First-principles data

HSE06 gives In2BiSe4 [Imma] a calculated bandgap energy of 0.00 eV.
r2SCAN+U predicts that Na3FeBO7P [P2_1/m] has a calculated bandgap energy of 2.21 eV.
HSE06 gives BaAuNpO6 [C2] a calculated bandgap energy of 2.55 eV.
r2SCAN predicts that Mg3Ni2In4 [C2/m] has a calculated bandgap energy of 0.00 eV.
HSE06 gives Nb2PtSe2S4 [C2/m] a calculated bandgap energy of 0.00 eV.
HSE06 gives C11H19ClN2Pd [P-1] a calculated bandgap energy of 3.78 eV.
HSE06 gives catamarcaite Cu6GeWS8 a calculated bandgap energy of 2.08 eV.
HSE06 gives Fe2K4O5 [P2_1/c] a calculated bandgap energy of 4.27 eV.
HSE06 predicts that Ba3CrB3O9 [R-3] has a calculated bandgap energy of 4.73 eV.
HSE06 predicts that Pu2UTl3Te6 [C2/m] has a calculated bandgap energy of 1.34 eV.
HSE06 predicts that cubic perovskite potassium cadmium trifluoride has a calculated bandgap energy of 5.11 eV.
HSE06 predicts that WO2F [Pc] has a calculated bandgap energy of 0.29 eV.
HSE06 gives Ti2N2S [P-3m1] a calculated bandgap energy of 0.30 eV.
HSE06 predicts that Al3DySrO7 [Cmm2] (remark: 4f levels left out) has a calculated bandgap energy of 5.91 eV.
HSE06 predicts that MgGeN2 [Cm] has a calculated bandgap energy of 2.76 eV. In the lab, MgGeN2 (Pna21) shows a band gap of 4.28 eV (film, optical transmittance).
r2SCAN predicts that CuNiS2 [Cmc21] has a calculated bandgap energy of 0.00 eV.